Relaxed structures from a DFT study of Li on Sc's site in Sc2O3 (Ia-3)

They can include metastable forms and reference structures, such as a clean host or a free molecule. Learned potentials proposed many of the starting structures, and made any amorphous part.

A periodic cell (LiO96Sc63, charge +2), relaxed in r2SCAN:
160
Lattice="-9.8336 -9.8336 0 -9.8336 0 -9.8336 0 -9.8336 -9.8336" pbc="T T T"
Li -19.201 -19.188 -19.173
O -11.209 -10.959 -19.012
O -13.83 -13.342 -18.392
O -16.039 -15.682 -18.266
Sc -12.645 -14.727 -17.212
Sc -11.937 -9.726 -17.179
Sc -14.778 -12.287 -16.856
Sc -9.845 -7.353 -16.839
O -10.805 -11.202 -16.168
O -13.478 -10.76 -16.157
O -8.554 -8.903 -16.167
O -16.061 -13.796 -16.123
O -15.694 -18.266 -16.035
O -13.815 -16.133 -16.044
O -18.268 -16.029 -15.68
O -13.379 -13.456 -15.701
O -11.236 -8.542 -15.644
Sc -12.302 -16.861 -14.756
Sc -14.762 -14.755 -14.752
Sc -9.855 -14.754 -14.759
Sc -12.309 -11.942 -14.783
Sc -9.831 -9.845 -14.763
Sc -4.945 -9.824 -14.761
Sc -9.822 -4.94 -14.764
Sc -17.221 -12.636 -14.712
Sc -7.381 -7.726 -14.744
O -13.367 -18.395 -13.817
O -16.151 -16.046 -13.805
O -11.251 -13.475 -13.827
O -8.461 -11.136 -13.822
O -13.368 -8.543 -13.811
O -10.765 -16.164 -13.466
O -15.715 -13.37 -13.451
O -13.836 -11.238 -13.475
O -8.914 -8.45 -13.477
O -10.78 -6.306 -13.457
O -13.468 -15.703 -13.365
O -8.564 -13.823 -13.372
O -11.139 -10.788 -13.399
O -6.217 -8.902 -13.353
O -18.413 -13.821 -13.344
Sc -14.751 -17.217 -12.64
Sc -9.857 -12.311 -12.649
Sc -16.871 -14.772 -12.285
Sc -11.944 -14.783 -12.303
Sc -2.923 -9.906 -12.324
Sc -12.655 -9.844 -12.31
Sc -7.749 -9.845 -12.297
Sc -11.949 -4.951 -12.295
Sc -9.76 -17.189 -11.915
Sc -14.769 -12.317 -11.946
Sc -4.973 -12.31 -11.939
Sc -9.843 -7.388 -11.946
O -8.559 -15.689 -11.235
O -13.47 -13.828 -11.239
O -16.205 -10.832 -11.164
O -6.237 -10.778 -11.226
O -11.143 -8.896 -11.236
O -8.561 -5.862 -11.221
O -10.79 -13.405 -11.124
O -8.927 -11.241 -11.129
O -3.936 -8.455 -11.128
O -13.827 -8.443 -11.126
O -5.866 -6.339 -11.121
O -10.718 -3.476 -11.13
O -11.201 -19.077 -10.972
O -11.221 -16.166 -10.803
O -16.127 -13.496 -10.757
O -6.33 -13.471 -10.773
O -3.595 -11.161 -10.773
O -13.411 -11.128 -10.788
O -8.461 -8.556 -10.78
O -11.238 -6.189 -10.767
Sc -12.359 -2.848 -9.893
Sc -7.368 -16.86 -9.833
Sc -9.855 -14.771 -9.814
Sc -4.939 -14.76 -9.825
Sc -12.316 -12.655 -9.838
Sc -7.408 -11.949 -9.834
Sc -14.745 -9.802 -9.835
Sc -9.855 -9.845 -9.842
Sc -4.955 -9.836 -9.829
Sc -12.299 -7.723 -9.832
Sc -7.394 -7.038 -9.837
Sc -4.91 -4.953 -9.843
Sc -9.833 -4.925 -9.826
Sc -2.481 -7.736 -9.733
Sc -17.019 -12.006 -9.645
O -8.468 -13.477 -8.895
O -11.255 -11.134 -8.894
O -6.338 -8.555 -8.893
O -16.155 -8.547 -8.892
O -13.357 -6.194 -8.895
O -3.531 -6.219 -8.877
O -8.418 -3.658 -8.912
O -8.888 -16.158 -8.545
O -13.829 -13.379 -8.542
O -15.592 -11.216 -8.506
O -5.888 -11.231 -8.538
O -10.788 -8.446 -8.547
O -1.006 -8.351 -8.458
O -8.919 -6.314 -8.547
O -11.138 -3.862 -8.459
O -8.454 -1.008 -8.489
O -11.142 -13.827 -8.446
O -8.572 -10.781 -8.444
O -13.474 -8.892 -8.446
O -3.673 -8.911 -8.42
O -6.218 -5.868 -8.443
Sc -9.749 -2.443 -7.753
Sc -9.852 -12.299 -7.724
Sc -14.752 -7.364 -7.719
Sc -4.952 -7.379 -7.713
Sc -7.729 -14.742 -7.371
Sc -16.854 -9.829 -7.361
Sc -11.947 -9.835 -7.381
Sc -7.054 -9.843 -7.376
Sc -7.727 -4.944 -7.372
Sc -2.82 -4.926 -7.368
Sc -9.851 -7.384 -7.028
Sc -4.893 -2.479 -6.989
O -13.463 -10.769 -6.303
O -8.566 -8.911 -6.297
O -11.132 -5.851 -6.333
O -1.298 -5.845 -6.294
O -6.212 -3.984 -6.316
O -8.903 -13.34 -6.185
O -10.768 -11.222 -6.189
O -5.878 -8.442 -6.206
O -3.992 -6.318 -6.198
O -8.904 -3.513 -6.231
O -8.452 -6.207 -5.864
O -6.316 -1.294 -5.855
O -6.355 -11.112 -5.821
O -11.229 -8.552 -5.846
O -3.522 -3.633 -5.845
Sc -12.323 -11.923 -4.944
Sc -9.852 -9.817 -4.9
Sc -4.909 -9.834 -4.938
Sc -7.382 -7.704 -4.948
Sc -2.47 -7.018 -4.908
Sc -4.932 -4.923 -4.92
Sc -7.388 -2.813 -4.923
O -6.315 -6.206 -3.981
O -1.417 -3.63 -3.995
O -8.475 -11.129 -3.731
O -8.897 -8.414 -3.644
O -5.878 -3.533 -3.634
O -4.024 -1.414 -3.638
O -11.17 -10.759 -3.519
O -6.189 -8.872 -3.525
O -3.63 -5.848 -3.519
Sc -9.965 -12.37 -2.904
Sc -4.906 -7.353 -2.807
Sc -7.645 -9.691 -2.485
Sc -7.037 -4.916 -2.471
O -3.625 -3.994 -1.401
O -5.863 -6.308 -1.29
O -8.415 -8.54 -0.989
O -0.728 -0.599 -0.574

A periodic cell (LiO96Sc63, charge +1, atomic moments summing to 0.9 μB), relaxed in r2SCAN with forces of up to 0.12 eV/Å left:
160
Lattice="-9.8336 -9.8336 0 -9.8336 0 -9.8336 0 -9.8336 -9.8336" pbc="T T T"
O -11.32 -11.148 -18.636
O -13.816 -13.35 -18.365
O -16.024 -15.676 -18.258
Sc -12.647 -14.75 -17.199
Sc -11.955 -9.809 -17.228
Sc -9.859 -7.405 -16.897
Sc -14.757 -12.287 -16.846
O -8.535 -8.955 -16.192
O -15.681 -18.274 -16.051
O -16.047 -13.8 -16.117
O -13.476 -10.769 -16.128
O -13.81 -16.145 -16.036
O -10.762 -11.23 -16.026
O -18.268 -16.059 -15.696
O -13.357 -13.461 -15.682
O -11.205 -8.547 -15.651
Sc -12.288 -11.936 -14.75
Sc -9.817 -4.968 -14.775
Sc -12.291 -16.854 -14.731
Sc -14.745 -14.754 -14.747
Sc -9.838 -14.736 -14.744
Sc -17.204 -12.643 -14.719
Sc -9.837 -9.842 -14.748
Sc -4.911 -9.84 -14.722
Sc -7.382 -7.731 -14.745
O -13.362 -18.38 -13.816
O -16.149 -16.05 -13.821
O -11.227 -13.456 -13.807
O -8.437 -11.124 -13.798
O -13.352 -8.537 -13.8
O -10.769 -16.141 -13.458
O -15.696 -13.37 -13.452
O -13.813 -11.22 -13.458
O -8.891 -8.433 -13.473
O -10.774 -6.31 -13.457
O -18.391 -13.843 -13.358
O -6.211 -8.902 -13.366
O -13.464 -15.689 -13.347
O -8.546 -13.816 -13.349
O -11.12 -10.77 -13.348
Sc -14.751 -17.222 -12.643
Sc -9.834 -12.291 -12.632
Sc -16.853 -14.787 -12.301
Sc -11.933 -14.746 -12.285
Sc -12.631 -9.826 -12.295
Sc -7.726 -9.837 -12.284
Sc -2.815 -9.817 -12.264
Sc -11.955 -4.935 -12.281
Sc -14.716 -12.309 -11.964
Sc -9.884 -17.229 -11.927
Sc -4.923 -12.284 -11.936
Sc -9.827 -7.375 -11.944
O -11.182 -18.656 -11.285
O -8.539 -15.717 -11.218
O -13.452 -13.807 -11.225
O -16.068 -10.832 -11.211
O -6.219 -10.778 -11.22
O -11.122 -8.876 -11.22
O -8.543 -5.851 -11.221
O -10.766 -13.347 -11.109
O -8.902 -11.221 -11.11
O -4.029 -8.453 -11.122
O -13.807 -8.431 -11.115
O -5.861 -6.324 -11.125
O -10.7 -3.439 -11.112
O -11.238 -16.011 -10.76
O -16.114 -13.499 -10.778
O -6.31 -13.461 -10.765
O -13.36 -11.116 -10.773
O -3.541 -11.118 -10.77
O -8.444 -8.54 -10.774
O -11.223 -6.176 -10.768
O -18.637 -10.747 -10.063
Sc -7.361 -16.834 -9.807
Sc -9.839 -14.759 -9.823
Sc -4.908 -14.73 -9.83
Sc -12.287 -12.639 -9.821
Sc -7.382 -11.942 -9.822
Sc -14.709 -9.808 -9.841
Sc -9.831 -9.83 -9.828
Sc -4.933 -9.829 -9.823
Li -0.457 -9.628 -9.785
Sc -12.274 -7.715 -9.822
Sc -2.472 -7.72 -9.839
Sc -7.375 -7.026 -9.825
Sc -4.887 -4.959 -9.838
Sc -9.816 -4.916 -9.834
Sc -12.304 -2.764 -9.812
Sc -16.985 -12.042 -9.739
O -8.445 -13.46 -8.879
O -11.232 -11.115 -8.877
O -16.127 -8.54 -8.9
O -6.341 -8.543 -8.876
O -13.349 -6.199 -8.893
O -3.534 -6.202 -8.884
O -8.439 -3.579 -8.884
O -8.592 -0.867 -8.648
O -8.881 -16.139 -8.539
O -13.829 -13.358 -8.543
O -15.65 -11.204 -8.507
O -5.874 -11.228 -8.521
O -10.768 -8.429 -8.529
O -1.062 -8.354 -8.505
O -8.899 -6.287 -8.54
O -11.127 -13.807 -8.431
O -8.556 -10.767 -8.431
O -13.454 -8.894 -8.438
O -3.68 -8.898 -8.431
O -6.212 -5.84 -8.443
O -11.12 -3.998 -8.447
Sc -9.833 -12.291 -7.713
Sc -4.928 -7.377 -7.718
Sc -14.725 -7.349 -7.731
Sc -9.94 -2.472 -7.747
Sc -7.724 -14.744 -7.368
Sc -11.924 -9.826 -7.362
Sc -7.039 -9.833 -7.363
Sc -7.73 -4.906 -7.363
Sc -2.808 -4.929 -7.374
Sc -16.782 -9.762 -7.341
Sc -9.832 -7.368 -7.012
Sc -4.888 -2.47 -6.991
O -13.45 -10.765 -6.301
O -8.551 -8.901 -6.282
O -11.123 -5.854 -6.304
O -1.285 -5.86 -6.313
O -6.203 -3.968 -6.306
O -8.894 -13.351 -6.181
O -10.749 -11.214 -6.178
O -5.861 -8.434 -6.192
O -3.98 -6.31 -6.196
O -8.907 -3.507 -6.214
O -8.435 -6.194 -5.854
O -6.311 -1.281 -5.861
O -6.343 -11.108 -5.807
O -11.209 -8.545 -5.822
O -3.515 -3.627 -5.847
Sc -12.308 -11.921 -4.926
Sc -9.836 -9.812 -4.876
Sc -4.894 -9.823 -4.931
Sc -7.371 -7.698 -4.927
Sc -2.449 -7.03 -4.922
Sc -4.919 -4.915 -4.911
Sc -7.385 -2.804 -4.909
O -6.298 -6.199 -3.969
O -1.402 -3.645 -3.993
O -8.441 -11.145 -3.726
O -8.868 -8.423 -3.628
O -5.86 -3.521 -3.625
O -3.987 -1.403 -3.635
O -11.13 -10.795 -3.512
O -6.176 -8.87 -3.51
O -3.616 -5.842 -3.516
Sc -9.941 -12.393 -2.912
Sc -4.892 -7.342 -2.8
Sc -7.616 -9.727 -2.47
Sc -7.025 -4.917 -2.45
O -3.61 -3.971 -1.391
O -5.84 -6.3 -1.276
O -8.366 -8.514 -1.004

A periodic cell (LiO48Sc31, charge +2), relaxed in HSE06:
80
Lattice="0 0 -9.8336 0 9.8336 0 9.8336 0 0" pbc="T T T"
Sc 0.023 4.889 -9.817
Sc 7.389 2.09 -9.74
Sc 2.665 7.649 -9.643
Li 0.485 0.45 -9.372
O 8.447 8.7 -9.22
O 3.53 1.276 -8.899
O 6.343 3.616 -8.889
O 1.425 6.161 -8.916
O 0.966 3.513 -8.555
O 5.866 6.289 -8.564
O 8.849 1.474 -8.456
O 3.655 3.963 -8.452
O 8.551 5.952 -8.488
O 4.083 8.446 -8.505
O 1.4 8.801 -8.484
O 6.195 0.927 -8.441
Sc 0.111 7.372 -7.752
Sc 4.923 2.461 -7.719
Sc 7.765 0.106 -7.352
Sc 2.146 4.891 -7.379
Sc 7.052 4.925 -7.387
Sc 2.827 9.825 -7.367
Sc 0.015 2.469 -7.018
Sc 4.954 7.353 -6.996
O 1.305 0.913 -6.318
O 8.564 3.982 -6.325
O 3.638 5.861 -6.3
O 8.9 8.474 -6.336
O 6.231 8.903 -6.32
O 3.99 1.389 -6.215
O 5.882 3.529 -6.218
O 0.968 6.328 -6.225
O 1.425 3.631 -5.871
O 6.324 6.203 -5.874
O 8.474 1.283 -5.81
O 3.518 8.541 -5.833
Sc 4.936 0.003 -4.958
Sc 2.49 2.126 -4.956
Sc 0.03 4.885 -4.955
Sc 7.369 7.738 -4.991
Sc 0.024 0.005 -4.919
Sc 7.393 2.809 -4.925
Sc 4.93 4.9 -4.934
Sc 2.475 7.019 -4.895
O 6.324 1.27 -3.989
O 3.559 3.613 -3.984
O 8.444 6.185 -4.026
O 0.964 1.404 -3.669
O 5.825 8.411 -3.657
O 1.366 8.521 -3.749
O 8.931 3.511 -3.639
O 1.281 5.833 -3.551
O 3.967 6.277 -3.632
O 8.515 8.873 -3.583
O 3.67 0.952 -3.536
O 6.242 3.964 -3.543
Sc 9.716 7.263 -2.932
Sc 4.968 2.464 -2.817
Sc 2.207 0.132 -2.506
Sc 7.755 4.839 -2.483
Sc 2.832 4.893 -2.479
Sc 6.931 9.737 -2.52
Sc 0.123 2.49 -2.106
Sc 4.872 7.329 -2.12
O 1.307 3.982 -1.403
O 6.244 5.817 -1.417
O 5.918 1.359 -1.313
O 3.997 3.499 -1.305
O 8.96 6.293 -1.326
O 3.449 8.817 -1.33
O 8.453 0.522 -1.121
O 1.438 1.301 -1.022
O 8.491 3.501 -0.982
O 6.2 8.486 -0.975
O 3.569 6.16 -0.935
O 9.09 9.212 -0.57
Sc 7.318 6.965 -0.081
Sc 4.926 0.026 -0.004
Sc 2.49 2.793 -0.013
Sc 4.944 4.865 -0.011

A periodic cell (LiO48Sc31, charge +1, net moment 1 μB), relaxed in HSE06 with forces of up to 0.22 eV/Å left:
80
Lattice="0 0 -9.8336 0 9.8336 0 9.8336 0 0" pbc="T T T"
Li 9.297 0.171 -9.816
Sc 2.708 7.591 -9.747
O 3.514 1.283 -8.895
O 6.304 3.619 -8.909
O 1.383 6.266 -8.882
O 8.356 8.488 -8.804
O 0.951 3.545 -8.572
O 5.839 6.297 -8.553
O 1.248 8.923 -8.633
O 6.17 0.925 -8.468
O 8.774 1.463 -8.519
O 3.64 3.99 -8.462
O 8.528 5.814 -8.468
O 3.996 8.445 -8.5
Sc 4.93 2.473 -7.759
Sc 9.691 7.289 -7.721
Sc 7.732 0.009 -7.411
Sc 2.112 4.91 -7.39
Sc 7.013 4.885 -7.389
Sc 2.914 0.072 -7.322
Sc 9.813 2.422 -7.089
Sc 4.943 7.349 -6.999
O 1.312 0.86 -6.365
O 8.545 3.951 -6.334
O 3.62 5.863 -6.302
O 6.209 8.887 -6.305
O 4 1.387 -6.223
O 5.857 3.516 -6.223
O 0.93 6.3 -6.214
O 8.919 8.427 -6.19
O 1.402 3.596 -5.904
O 6.313 6.196 -5.869
O 8.485 1.27 -5.828
O 3.509 8.552 -5.831
Sc 2.462 2.122 -4.955
Sc 0.016 4.849 -4.963
Sc 7.398 2.794 -4.932
Sc 4.921 4.902 -4.935
Sc 2.459 7.012 -4.9
Sc 7.358 7.735 -4.946
Sc 4.96 9.825 -4.919
Sc 9.831 9.832 -4.91
O 6.316 1.287 -3.992
O 3.534 3.615 -4.007
O 8.432 6.17 -4.025
O 0.971 1.401 -3.695
O 1.385 8.506 -3.742
O 3.662 0.957 -3.559
O 8.902 3.516 -3.645
O 1.282 5.81 -3.568
O 3.97 6.287 -3.636
O 5.851 8.434 -3.646
O 6.222 3.974 -3.542
O 8.534 8.857 -3.541
Sc 9.726 7.255 -2.96
Sc 4.941 2.469 -2.831
Sc 7.034 0.018 -2.458
Sc 2.224 0.126 -2.511
Sc 2.817 4.877 -2.486
Sc 7.724 4.881 -2.477
Sc -0.001 2.419 -2.113
Sc 4.944 7.354 -2.148
O 8.48 1.026 -1.474
O 1.299 3.996 -1.399
O 6.243 5.859 -1.414
O 3.551 8.81 -1.382
O 5.809 1.375 -1.31
O 3.988 3.519 -1.32
O 8.984 6.407 -1.306
O 1.499 1.343 -1.093
O 8.45 3.675 -0.953
O 3.57 6.16 -0.955
O 6.276 8.543 -0.96
O 1.004 8.926 -0.109
Sc 4.933 0.028 -0.021
Sc 7.386 2.119 -0.025
Sc 2.455 2.803 -0.03
Sc 0.021 4.908 -0.032
Sc 4.958 4.874 -0.026
Sc 7.366 7.052 -0.001

A periodic cell (LiO48Sc31), relaxed in HSE06 with forces of up to 0.38 eV/Å left:
80
Lattice="0 0 -9.8336 0 9.8336 0 9.8336 0 0" pbc="T T T"
Sc 7.36 7.042 -9.819
Sc 2.637 7.608 -9.799
O 1.115 8.889 -9.086
O 3.539 1.3 -8.891
O 6.313 3.622 -8.9
O 1.411 6.215 -8.856
O 8.285 8.468 -8.766
O 6.175 0.928 -8.453
O 8.792 1.463 -8.499
O 0.948 3.535 -8.543
O 5.829 6.299 -8.539
O 3.941 8.451 -8.487
O 3.642 3.991 -8.446
O 8.542 5.831 -8.449
Sc 4.939 2.477 -7.751
Sc 9.74 7.361 -7.81
Sc 7.735 0.008 -7.408
Sc 2.905 0.085 -7.352
Sc 2.108 4.915 -7.368
Sc 7.019 4.898 -7.379
Sc 9.809 2.426 -7.06
Sc 4.925 7.36 -6.992
O 1.299 0.836 -6.386
O 8.539 3.966 -6.314
O 3.623 5.864 -6.286
O 6.2 8.891 -6.29
O 3.984 1.382 -6.217
O 5.859 3.52 -6.211
O 0.934 6.319 -6.21
O 8.94 8.437 -6.201
O 1.392 3.594 -5.866
O 6.316 6.2 -5.856
O 8.485 1.278 -5.802
O 3.501 8.557 -5.83
Sc 2.455 2.103 -4.916
Sc 7.396 2.8 -4.912
Sc 0.011 4.891 -4.945
Sc 4.921 4.906 -4.921
Sc 2.443 7.027 -4.891
Sc 7.379 7.74 -4.941
Sc 0.006 9.819 -4.894
Sc 4.935 9.817 -4.889
O 6.301 1.288 -3.98
O 3.531 3.608 -3.995
O 8.451 6.204 -3.983
O 0.955 1.391 -3.678
O 1.385 8.511 -3.741
O 8.898 3.54 -3.635
O 3.973 6.292 -3.636
O 5.866 8.433 -3.638
O 3.628 0.938 -3.519
O 6.214 3.971 -3.529
O 1.279 5.836 -3.542
O 8.543 8.863 -3.528
Sc 9.747 7.296 -2.853
Sc 4.925 2.452 -2.814
Sc 2.818 4.891 -2.474
Sc 7.731 4.892 -2.451
Sc 7.048 0.023 -2.439
Sc 2.151 0.088 -2.381
Sc 0.008 2.441 -2.104
Sc 4.952 7.361 -2.138
O 8.494 1.042 -1.473
O 1.301 4.042 -1.379
O 6.224 5.849 -1.401
O 3.634 8.84 -1.384
O 5.821 1.371 -1.295
O 3.987 3.521 -1.308
O 8.918 6.336 -1.292
O 1.471 1.407 -1.058
O 3.572 6.159 -0.971
O 6.299 8.54 -0.955
O 8.457 3.66 -0.935
O 0.974 8.552 -0.712
Sc 4.936 0.013 -0.015
Li 9.632 0.27 -0.026
Sc 7.412 2.095 -0.012
Sc 2.447 2.818 -0.021
Sc 0.018 4.905 -0.004
Sc 4.948 4.88 -0.015

A periodic cell (LiO48Sc31, charge -2), relaxed in HSE06 with forces of up to 0.18 eV/Å left:
80
Lattice="0 0 -9.8336 0 9.8336 0 9.8336 0 0" pbc="T T T"
Li 0.014 0.027 -9.805
Sc 7.397 7.043 -9.815
O 3.526 1.292 -8.89
O 6.297 3.617 -8.901
O 1.385 6.189 -8.904
O 8.365 8.489 -8.813
O 6.187 0.932 -8.45
O 8.818 1.458 -8.495
O 0.945 3.526 -8.544
O 8.537 5.821 -8.454
O 5.853 6.294 -8.54
O 4.009 8.451 -8.54
O 3.628 3.976 -8.445
O 1.339 8.821 -8.379
Sc 9.826 7.428 -7.763
Sc 4.915 2.449 -7.738
Sc 7.755 0.003 -7.429
Sc 2.095 4.915 -7.387
Sc 7.022 4.904 -7.392
Sc 2.788 9.813 -7.399
Sc 9.809 2.438 -7.047
Sc 4.928 7.387 -7.026
O 1.289 0.947 -6.309
O 8.534 3.978 -6.298
O 3.627 5.855 -6.312
O 6.212 8.897 -6.3
O 3.976 1.391 -6.206
O 5.856 3.525 -6.207
O 0.934 6.298 -6.218
O 8.903 8.449 -6.19
O 1.389 3.628 -5.858
O 6.307 6.205 -5.859
O 3.537 8.536 -5.859
O 8.451 1.294 -5.824
Sc 4.915 0 -4.919
Sc 9.832 0 -4.916
Sc 2.448 2.096 -4.919
Sc 7.387 2.808 -4.905
Sc 4.916 4.916 -4.921
Sc 9.831 4.917 -4.921
Sc 2.444 7.022 -4.933
Sc 7.383 7.737 -4.919
O 6.294 1.295 -3.981
O 3.524 3.628 -3.979
O 8.44 6.203 -3.982
O 1.381 8.537 -4.018
O 0.93 1.387 -3.646
O 8.896 3.536 -3.623
O 3.976 6.307 -3.631
O 5.853 8.442 -3.632
O 3.618 0.936 -3.537
O 6.204 3.978 -3.528
O 1.295 5.854 -3.544
O 8.54 8.886 -3.529
Sc 4.905 2.445 -2.814
Sc 0.02 7.395 -2.793
Sc 7.737 4.916 -2.452
Sc 7.046 0.021 -2.438
Sc 2.806 4.93 -2.448
Sc 2.071 9.827 -2.409
Sc -0.001 2.405 -2.079
Sc 4.917 7.385 -2.1
O 8.487 1.021 -1.467
O 1.293 4.009 -1.386
O 6.202 5.855 -1.394
O 1.029 8.36 -1.354
O 3.646 8.904 -1.388
O 5.818 1.381 -1.297
O 3.976 3.537 -1.301
O 8.886 6.306 -1.295
O 1.457 1.341 -1.018
O 8.447 3.646 -0.932
O 3.536 6.213 -0.938
O 6.306 8.541 -0.95
Sc 7.427 2.074 -0.009
Sc 2.434 2.79 -0.024
Sc 4.917 4.915 -0.003
Sc 9.832 4.917 -0.003
Sc 2.406 7.756 0
Sc 4.917 9.832 -0.002

A periodic cell (LiO48Sc31, charge -1, net moment 1 μB), relaxed in HSE06 with forces of up to 0.18 eV/Å left:
80
Lattice="0 0 -9.8336 0 9.8336 0 9.8336 0 0" pbc="T T T"
Sc 7.396 7.045 -9.827
O 3.53 1.297 -8.879
O 6.298 3.623 -8.9
O 1.379 6.24 -8.887
O 8.447 8.489 -8.83
O 6.187 0.919 -8.452
O 8.831 1.447 -8.512
O 0.945 3.546 -8.549
O 8.522 5.805 -8.455
O 5.845 6.319 -8.545
O 3.883 8.432 -8.536
O 3.631 3.987 -8.445
O 1.36 8.774 -8.289
Sc 4.928 2.465 -7.748
Sc 9.742 7.312 -7.714
Sc 7.765 0 -7.433
Sc 2.1 4.913 -7.378
Sc 7.006 4.903 -7.38
Sc 2.878 0.058 -7.32
Sc 9.81 2.445 -7.056
Sc 4.916 7.379 -7.018
O 1.299 0.932 -6.34
O 8.533 3.982 -6.304
O 3.621 5.863 -6.306
O 6.208 8.894 -6.312
O 3.998 1.409 -6.192
O 5.854 3.526 -6.21
O 0.931 6.287 -6.204
O 8.896 8.434 -6.192
O 1.393 3.622 -5.861
O 6.3 6.208 -5.86
O 8.453 1.29 -5.843
O 3.547 8.55 -5.841
Sc 4.935 0 -4.899
Sc 2.449 2.107 -4.909
Sc 7.389 2.808 -4.912
Sc -0.001 4.905 -4.911
Sc 4.916 4.916 -4.917
Sc 2.446 7.023 -4.917
Sc 7.38 7.736 -4.917
Sc 9.829 9.83 -4.918
O 6.306 1.297 -3.975
O 3.523 3.626 -3.983
O 8.44 6.204 -3.983
O 1.382 8.542 -4.012
O 0.93 1.391 -3.657
O 8.894 3.53 -3.625
O 3.981 6.306 -3.63
O 5.861 8.441 -3.626
O 3.623 0.941 -3.534
O 6.205 3.979 -3.53
O 1.296 5.855 -3.536
O 8.54 8.892 -3.53
Sc 4.909 2.449 -2.813
Sc 0.014 7.396 -2.801
Sc 2.81 4.915 -2.465
Sc 7.736 4.917 -2.458
Sc 2.075 0.009 -2.422
Sc 7.04 0.022 -2.44
Sc -0.001 2.417 -2.086
Sc 4.933 7.379 -2.11
O 8.485 1.021 -1.469
O 1.293 4.012 -1.389
O 6.208 5.858 -1.395
O 3.651 8.896 -1.407
O 5.812 1.379 -1.29
O 3.979 3.536 -1.3
O 8.888 6.311 -1.295
O 1.013 8.383 -1.341
O 1.447 1.34 -1.014
O 3.532 6.203 -0.957
O 8.446 3.646 -0.933
O 6.307 8.545 -0.929
Li 9.704 0.101 -0.163
Sc 2.435 7.701 -0.113
Sc 4.908 0.007 -0.012
Sc 7.421 2.077 -0.005
Sc 2.434 2.797 -0.024
Sc 4.922 4.912 -0.004
Sc 9.829 4.91 -0.019

A periodic cell (LiO48Sc31, charge +4), relaxed in HSE06 with forces of up to 0.17 eV/Å left:
80
Lattice="0 0 -9.8336 0 9.8336 0 9.8336 0 0" pbc="T T T"
Sc 4.926 0.031 -9.824
Sc 0.034 4.899 -9.811
Sc 7.322 2.156 -9.738
Sc 2.667 7.648 -9.648
Li 0.636 0.541 -9.299
O 8.467 8.748 -9.26
O 3.517 1.265 -8.917
O 6.33 3.634 -8.885
O 1.435 6.151 -8.9
O 0.95 3.487 -8.566
O 5.843 6.276 -8.565
O 8.843 1.39 -8.508
O 3.637 3.95 -8.453
O 8.552 5.981 -8.489
O 4.08 8.451 -8.51
O 1.365 8.803 -8.52
O 6.183 0.949 -8.426
Sc 4.901 2.466 -7.701
Sc 0.136 7.34 -7.708
Sc 2.158 4.889 -7.377
Sc 7.047 4.936 -7.372
Sc 2.818 9.813 -7.369
Sc 7.695 0.14 -7.255
Sc 0.038 2.479 -7.018
Sc 4.936 7.348 -6.998
O 8.873 8.484 -6.354
O 1.294 0.912 -6.334
O 8.567 3.975 -6.349
O 3.634 5.857 -6.294
O 6.207 8.903 -6.301
O 3.973 1.383 -6.223
O 5.88 3.536 -6.221
O 0.973 6.328 -6.209
O 1.413 3.619 -5.889
O 6.32 6.211 -5.874
O 8.474 1.304 -5.823
O 3.501 8.54 -5.842
Sc 4.896 0.009 -4.966
Sc 2.494 2.132 -4.955
Sc 0.023 4.888 -4.972
Sc 7.366 7.724 -4.999
Sc 0.043 0.01 -4.917
Sc 7.382 2.822 -4.936
Sc 4.931 4.901 -4.934
Sc 2.478 7.024 -4.889
O 6.312 1.267 -4.019
O 3.558 3.619 -3.988
O 8.44 6.187 -4.043
O 0.974 1.411 -3.681
O 8.934 3.526 -3.66
O 1.362 8.524 -3.744
O 1.283 5.817 -3.557
O 3.98 6.29 -3.625
O 5.807 8.416 -3.639
O 8.513 8.901 -3.553
O 3.671 0.961 -3.532
O 6.244 3.961 -3.543
Sc 9.728 7.233 -2.957
Sc 4.97 2.468 -2.818
Sc 6.901 9.729 -2.597
Sc 2.216 0.134 -2.509
Sc 7.755 4.833 -2.505
Sc 2.842 4.899 -2.487
Sc 0.179 2.575 -2.16
Sc 4.86 7.319 -2.123
O 1.327 4.013 -1.392
O 6.221 5.794 -1.425
O 5.989 1.354 -1.318
O 4.001 3.487 -1.302
O 8.955 6.305 -1.328
O 3.501 8.828 -1.333
O 8.54 0.403 -0.976
O 1.397 1.299 -1.031
O 8.505 3.47 -1.001
O 3.558 6.165 -0.94
O 6.327 8.488 -0.946
O 9.065 9.162 -0.502
Sc 7.275 6.859 -0.094
Sc 2.496 2.791 -0.025
Sc 4.901 4.862 -0.002
